Simulation summary

| formula | symmetry | case | theory | remark | result | experiment |
|---|---|---|---|---|---|---|
| CsKAgSbCl6 | F-43m | - | HSE06@PBE | - | computed minimum direct band gap 3.323 eV | - |
| ScN | F-43m | on the lattice of InN | DFT (PBE) | without LO-TO splitting | highest Γ-point phonon frequency 410 cm^-1 | ScN (Fm-3m): highest zone-centre phonon 340.7 cm⁻¹ (film, spectroscopic ellipsometry) |
| ScSbSe3 | R3m | - | PET-OMAD-S (machine-learned potential) | without LO-TO splitting | highest Γ-point phonon frequency 264 cm^-1 | - |
| rhombohedral AlLaO3 | - | uniaxial ε_[1-100] = +2.4%, ε⊥ = 0 | DFT-LDA | - | elastic strain energy 6.483 meV atom⁻¹; uniaxial stress σ (positive in tension) 8.606 GPa | - |